## Y2HgZn3 [P6/mmm], wavelength: 633, thickness: 10
r2SCAN+rVV10, for the best-conducting or the mean polarisation results
energy of the first plasmon for the polarisation of highest conductivity or averaged over polarisations: 13.60 eV

## CaCuH [Cmcm]
r²SCAN results
formation enthalpy: -0.23 eV per atom

## Cs₂O₂ [Immm]
r2SCAN with independent particles and HSE06's gap, at long wavelengths results
long-wavelength birefringence in the independent-particle approximation: 0.074
long-wavelength refractive index (IPA): 1.73

## beta-Be(OH)₂
r²SCAN results
volume per atom: 7.3 Å3/atom
experiment: volume 7.38 Å³/atom (diffraction)

## Ca2ScAsO6 [C2/m]
r²SCAN results
calculated density: 4.38 g/cm³
formation energy with respect to competing phases: 46 meV per atom
cohesive energy of the solid: 5.68 eV per atom

## NaLaMgH₆ [P3m1]
r²SCAN results
formation enthalpy: -0.44 eV per atom

## LuAgSe₂ [R3m]
DD-r2SCANH with spin-orbit coupling results
smallest vertical gap relative to the band gap Eg, both from DD-r2SCANH: 0.38 eV

## SnO [Pmc2₁]
optB86b-vdW results
volume per atom: 19.0 Å3/atom
experiment: SnO (P4/nmm): volume 18.13 Å³/atom (296 K, diffraction)